triclinic BiNi2SbO6 in P-1; r²SCAN+U+rVV10; net magnetic moment μ: 0.00 μB per atom
orthorhombic CaTi2O5 in Pmmn; r²SCAN; atomic volume: 12.8 A^3/atom
4H-BaMnO3; r²SCAN+U; atomic volume: 12.7 A^3/atom [experiment: BaMnO3 (R-3m): volume = 12.93 Å³/atom (diffraction)]
orthorhombic Ti12SnSb3(100) surface in Pmmm; r²SCAN; surface formation energy: 1.67 J m⁻²
monoclinic SrZrGe2O7 in C2; HSE; computed min. direct gap: 5.84 eV
tetragonal Fe4Ni5 in I4/mmm; r²SCAN; maximum local moment m_max: 3.04 μB; saturation magnetisation μ_0M_s: 1.81 T; Fermi-level spin polarization magnitude: 69 %; energy change from FM to the most stable non-FM ordering: 74 meV per magnetic atom
rhombohedral ErBiO3(11-20) surface in R3c; r²SCAN (remark: on (11−20), with the saddle 0.04 eV below the gas); energy barrier for dissociating gaseous H2 on the surface (r²SCAN): 0 eV
monoclinic Hg11Cd12CoO24 in C2/m; r²SCAN (remark: the magnetic order is undecided); net magnetic moment μ: 0.06 μB per atom
cubic Li2BaSrH6 in Fm-3m; HSE; atomic volume: 11.8 A^3/atom
monoclinic KCrUO6(NO3) in P21/c; r²SCAN; Li insertion capacity: 54 mAh/g
monoclinic Ag2Al2Te3Se(110) surface in C2; r²SCAN+rVV10; surface formation energy: 0.45 J m⁻²
tetragonal MgPt2 in I41/amd; r²SCAN; shear modulus of elasticity: 75 GPa; Young's modulus of elasticity: 196 GPa
AcTe2S in Cmcm; r²SCAN; formation enthalpy: -1.51 eV/atom
BaEr2Te4 in Pnma; r²SCAN; high-frequency dielectric constant ε_∞ (r2SCAN): 7.63
BaSr2In6O12 in P-6; r²SCAN; incompressibility: 143 GPa
monoclinic Au3F8 in P21/c, scheme: MBD-FI, parts: layers; HSE06 without dispersion (on r²SCAN+rVV10's structures); E_exf (HSE06, no dispersion): 0.0 meV/Å²
Heusler Fe2MnGe(110) surface; RPBE (remark: relaxed again into space group I4/mmm); N adsorption energy (RPBE): -0.92 eV
rhombohedral B6O in R-3m; r²SCAN+rVV10; volumetric mass density: 2.63 g/cm3; formation energy with respect to competing phases: -41 meV per atom; cohesive energy E_c: 6.54 eV/atom [experiment: density = 2.64 g/cm³ (B4C type, powder)]
rhombohedral DyH2I in R-3m; optB86b-vdW (remark: 4f moments left out); net magnetic moment μ: 0.00 μB per atom
triclinic Sc15W16MoN48 in P1; r²SCAN; maximum local moment m_max: 1.33 μB; saturation magnetisation μ_0M_s: 0.00 T; energy change from FM to the most stable non-FM ordering: -3 meV per magnetic atom
PbS in Cmcm; the RPA on parting layers (on PBEsol's orbitals, with r²SCAN+rVV10's spacing and relaxation); RPA interlayer binding energy: 27.4 meV/Å²
cubic LiMgPdGa(111) surface in F-43m; RPBE; H adsorption energy (RPBE): 0.01 eV; ΔE_OOH* (RPBE): 2.52 eV; difference in adsorption energy (H minus OOH) calculated with the RPBE functional: -2.51 eV
monoclinic Y4Ni3Zn(210) surface in Pm, spin-restricted; r²SCAN; surface formation energy: 1.19 J m⁻²
monoclinic Mg2ZnTe3 in Cc, neutral vacant Mg site (VMg); r²SCAN+rVV10; vacancy-induced Δμ_tot: 0.00 μB